How well do first-principles methods describe Ba3P3I2 (Pnma)?

Volume: calculated: r²SCAN+rVV10 34.69 Å³/atom | expt.: 35.46 Å³/atom (diffraction)